Simulation summary

Formula, Symmetry, Case, Functional, Remark, Calculated band gap [eV], measured
GaAl4N2P3, R3m, +0.8% biaxial strain in the (10-10) plane, LDA, -, 0.00, -
cubic strontium titanium oxide, -, +2.4% biaxial strain in the (111) plane, HSE06, -, 3.12, "unstrained SrTiO3 (Pm-3m): band gap = 3.2 eV (powder, photoelectrochemical photocurrent spectrum)"
CuSr₂F₆, Cmce, +0.5% uniaxial strain along [100], HSE06, -, 5.52, -
Al₂Cu₄Ni, R3̄m, -, PBEsol+DMFT, -, 0.00, -
W₄Nb₅, I4/mmm, -1.5% biaxial strain in the (001) plane, LAK, -, 0.00, -
Ce₂N₂Cl₅, Cmmm, at 4 GPa, HSE06, -, 0.00, -
Ti3MoN4, R-3m, +3% biaxial strain in the (0001) plane, LDA, -, 0.00, -
NaAg3HfTe4, P-43m, -, M06-SX, -, 2.46, -
GaPtRuMn, R3m, -, HSE06, -, 0.00, -
half-Heusler SnPtTi, -, -, HSE06, -, 1.33, -
Mn4Ru8SbAs3, Pm-3m, -1.5% uniaxial strain along [001], PBEsol+DMFT, -, 0.00, -
Zn₂CoIr, P4/mmm, -, r2SCAN, -, 0.00, -
Ti2FeIr2CuGa2, P-4m2, P-4m2 order with 100% unlike pairs, BLYP, -, 0.00, -
α-diplatinum silicide, -, +3.6% biaxial strain in the (100) plane, HSE06, -, 0.00, -
AgInSe2, R-3m, -, HISS, doubtful, 0.62, "AgInSe2 (I-42d): band gap = 1.24 eV (single crystal, 80 K, optical absorption edge)"
FeGaI6, Cm, at 0.5 GPa, GW (G₀W₀@r2SCAN), -, 2.88, -
Ga₈RuU₂, P4/mmm, +0.8% uniaxial strain along [001], HSE06, not the ground state, 0.00, -
SnLi₂MgS₄, P4̄2m, -, evGW@r2SCAN, -, 4.28, -
VMoB3, C2/m, -, HSE12s, -, 0.00, -
AlB₂N₃, Cm, -, HSE06@PBE, -, 3.64, -
tin(IV) sulfide (SnS₂), Fd3̄m, +1.2% shear strain between [001] and [110], HSE06, -, 2.14, "unstrained SnS2 (CdI2 type, berndtite, P-3m1): band gap = 2.2 eV"
InAu₂PdNi, P3m1, -, PBEsol, -, 0.00, -
Ga₄BP₅, R3m, at 3 GPa, HSE06, -, 1.48, -
LuS₂, C2/m, -, TASK, -, 2.76, -